DFT results

Calculations on ZnZrN2 in Ima2 with PET-MAD-S 1.6 (machine-learned potential) yield a volume per atom of 17.8 Å³ per atom.
With rev-vdW-DF2, we obtain for PtHfS$_4$ in No. 10 (+1.2% (100) biaxial strain) a volume per atom of 20.6 Å³ per atom.
Calculations on Ge$_3$SnS$_2$Te$_2$ in No. 123 with r2SCAN meta-GGA yield a volume per atom of 25.0 Å³ per atom.
Calculations on ZnMg$_3$O$_4$ in No. 65 with MACE-MPA-0 (machine-learned potential) yield a volume per atom of 9.8 Å³ per atom.
Calculations on CuPt-ordered AlGaAs$_2$ (pressurized to 0.5 GPa) with GGA-PBE yield a volume per atom of 23.5 Å³ per atom.
With MACE-MPA-0 (machine-learned potential), we obtain for rock-salt ScS in No. 225 a volume per atom of 17.6 Å³ per atom. In the lab, it shows a volume of 17.23 Å³/atom (diffraction).
With GGA-PBEsol, we obtain for TiHfSi$_4$ in No. 38 ([100] axis strained uniaxially by +2%) a volume per atom of 15.1 Å³ per atom.
With PET-OMat-S (machine-learned potential), we obtain for Mo$_2$W in No. 69 ([001] axis strained uniaxially by -2%) a volume per atom of 15.8 Å³ per atom.
With DFT-LDA, we obtain for FeCo in No. 65 ([001] axis strained uniaxially by +1.5%) a volume per atom of 10.7 Å³ per atom. Experimentally, unstrained FeCo (Pm-3m) has a volume of 11.66 Å³/atom (diffraction).
Calculations on W6ZnSiSe6 in P-6 (+2.25% uniaxial strain along [0001]) with GFN1-xTB (tight binding) yield a volume per atom of 20.0 Å³ per atom.
Calculations on In$_2$Ga in No. 139 with PBE+rVV10L yield a volume per atom of 24.0 Å³ per atom.
Calculations on YCu in Pm-3m with GGA-PBE yield a volume per atom of 21.1 Å³ per atom.
With GGA-PBEsol, we obtain for hexagonal diamond Si in No. 194 a volume per atom of 20.0 Å³ per atom. Experimentally, Si (Fd-3m) has a volume of 20.02 Å³/atom (diffraction).
With SevenNet-l3i5 (machine-learned potential), we obtain for Ag$_2$SrGe$_2$ in No. 139 a volume per atom of 22.2 Å³ per atom. When Ag2SrGe2 (I4/mmm) is measured, the volume is 21.49 Å³/atom (diffraction).
Calculations on Pt2Mo-type VNi2 in Immm (-2% uniaxial strain along [100]) with MEAM (force field) (remark: doubtful: it relaxed to a cell whose proportions differ from the given one's by over 8%) yield a volume per atom of 12.0 Å³ per atom. Experiment gives unstrained VNi2 (Immm) a volume of 11.57 Å³/atom (diffraction).
Calculations on WHfO$_5$ in No. 107 with r²SCAN+rVV10 yield a volume per atom of 19.1 Å³ per atom.
With GGA-PBEsol, we obtain for CsCl-type SiRu in No. 221 (+1.6% (001) biaxial strain) a volume per atom of 12.6 Å³ per atom.
Calculations on ThOSe in No. 129 with DFT-LDA yield a volume per atom of 18.3 Å³ per atom. In experiments on it, the volume is 19.10 Å³/atom (diffraction).
Calculations on KAuS5 in Ibam with MACE-MPA-0+D3(BJ) (machine-learned potential) (remark: doubtful: it relaxed to a cell whose proportions differ from the given one's by over 8%) yield a volume per atom of 24.8 Å³ per atom. In the lab, it shows a volume of 24.59 Å³/atom (diffraction).
Calculations on GeSi$_3$O$_8$ in No. 143 (pressurized to 1.5 GPa) with r2SCAN meta-GGA yield a volume per atom of 15.5 Å³ per atom.
With GGA-PBEsol, we obtain for Ti$_3$WC$_4$ in No. 166 (-0.8% (10$\bar{1}$0) biaxial strain) a volume per atom of 9.9 Å³ per atom.
With rigid-ion Morse (force field), we obtain for SnSiO4 in P2 (+0.8% biaxial strain in the (010) plane) a volume per atom of 14.9 Å³ per atom.
Calculations on Sn$_2$CuAgNi$_4$ in No. 166 ([1$\bar{1}$00] axis strained uniaxially by +0.8%) with PET-OMat-S (machine-learned potential) yield a volume per atom of 14.0 Å³ per atom.
Calculations on BiAuSSe in No. 160 (pressurized to 3 GPa) with revPBE yield a volume per atom of 30.0 Å³ per atom.